DFT results

Within SCAN, A15 Cr₃Si (at 16 GPa) is found to have a cell volume per atom of 10.5 Å3/atom. In experiments on Cr3Si (Pm-3n) at ambient pressure, the volume is 11.81 Å³/atom (diffraction).
Within MACE-MPA-0 (machine-learned potential), La2ReO5 [P4/n] is found to have a cell volume per atom of 14.9 Å3/atom.
F8 Hf1 Na3 [Cmcm] was studied in SevenNet-l3i5+D3(BJ) (machine-learned potential), where its cell volume per atom equals 15.3 Å3/atom.
Hf2 O6 Pb1 Sn1 [P4/mmm] (at 6 GPa) was studied in GGA-PBEsol, where its cell volume per atom equals 13.4 Å3/atom.
Within r²SCAN, Ge1 O8 Ti3 [P312] (remark: doubtful) is found to have a cell volume per atom of 23.0 Å3/atom.
B2NP [R3m] was studied in PET-OMAD-S (machine-learned potential), where its cell volume per atom equals 8.7 Å3/atom.
Within GGA-PBEsol, Mo2 N3 Ta1 [P3̄m1] (-1.5% biaxial strain in the (10-10) plane) is found to have a cell volume per atom of 9.9 Å3/atom.
Within r²SCAN, Ga1 N5 Sc2 Y2 [R3m] is found to have a cell volume per atom of 12.3 Å3/atom.
Within PET-OMat-S (machine-learned potential), Hf1 Si3 Zr1 [Cc] (-3.6% biaxial strain in the (001) plane) is found to have a cell volume per atom of 16.1 Å3/atom.
NbWMoC3 [P-6m2] (P-6m2 order with 0% unlike pairs) was studied in GGA-PBE, where its cell volume per atom equals 10.8 Å3/atom.
Al1 Cu1 Mo1 Ni1 [Pmmm] (-0.5% biaxial strain in the (001) plane) was studied in GGA-PBEsol, where its cell volume per atom equals 12.8 Å3/atom.
PbCl2 [P42/mnm] was studied in GGA-PBE, where its cell volume per atom equals 34.6 Å3/atom. In the lab, PbCl2 (Pnma) shows a volume of 25.91 Å³/atom (diffraction).
Within rev-vdW-DF2, Mo3 S8 W1 [Imm2] is found to have a cell volume per atom of 17.9 Å3/atom.
Hg1 Li3 [Fm3̄m] was studied in GGA-PBEsol (remark: doubtful), where its cell volume per atom equals 16.7 Å3/atom. Experimentally, it has a volume of 17.65 Å³/atom (diffraction).
Within PET-OMat-S (machine-learned potential), CoMnTe2 [P-3m1] is found to have a cell volume per atom of 19.9 Å3/atom.
WGeSi [I4mm] (at 3 GPa) was studied in PET-OMat-S (machine-learned potential), where its cell volume per atom equals 14.3 Å3/atom.
Within LDA, Co1 Rh1 [R3̄m] (remark: not the ground state) is found to have a cell volume per atom of 11.8 Å3/atom.
Ba1 Hf2 O6 Sr1 [R3m] was studied in LDA, where its cell volume per atom equals 13.7 Å3/atom.
Within GGA-PBEsol, Cu3 Ru1 [Cmmm] is found to have a cell volume per atom of 12.1 Å3/atom.
Al1 Ga3 N4 [P4̄3m] (+1.6% biaxial strain in the (001) plane) was studied in GFN1-xTB (tight binding), where its cell volume per atom equals 13.0 Å3/atom.
Al3PAsSb [P3m1] was studied in BLYP, where its cell volume per atom equals 25.7 Å3/atom.
Hf2 Mg1 O6 Zn1 [Pmc2₁] was studied in SevenNet-l3i5+D3(BJ) (machine-learned potential), where its cell volume per atom equals 11.2 Å3/atom.
Within vdW-DF-cx, Hf1 O8 Ti3 [P4̄m2] is found to have a cell volume per atom of 10.1 Å3/atom.
Within rigid-ion Morse (force field), O8 Si2 Sn1 Zr1 [Immm] (-3% biaxial strain in the (001) plane) is found to have a cell volume per atom of 9.8 Å3/atom.
Within MACE-MPA-0 (machine-learned potential), Lu3 Ni4 Sb4 Y1 [P4̄3m] (at 6 GPa) is found to have a cell volume per atom of 19.7 Å3/atom.
LiRu2Tl [I4/mmm] was studied in SevenNet-l3i5 (machine-learned potential), where its cell volume per atom equals 15.7 Å3/atom.
Within LDA, La1 O3 Y1 [P3̄m1] is found to have a cell volume per atom of 14.2 Å3/atom.
Within GGA-PBE, wurtzite InSb (+1.2% uniaxial strain along [11-20]) is found to have a cell volume per atom of 36.7 Å3/atom. Measurements on unstrained InSb (F-43m) find a volume of 33.98 Å³/atom (diffraction).
Within GGA-PBEsol, Hf2 N5 W3 [R3̄m] is found to have a cell volume per atom of 10.6 Å3/atom.
Within GGA-PBEsol, Co1 Fe1 La2 O6 [P1̄] (+1.5% uniaxial strain along [100]) is found to have a cell volume per atom of 11.2 Å3/atom.
Within EAM (force field), Mo3 Pt1 [Pm3̄m] is found to have a cell volume per atom of 16.6 Å3/atom. As measured, Mo3 Pt1 (Pm-3n) has a volume of 15.50 Å³/atom (diffraction).
Within r²SCAN+D3(BJ), Al3 B5 N8 [Amm2] (at 4 GPa) is found to have a cell volume per atom of 9.9 Å3/atom.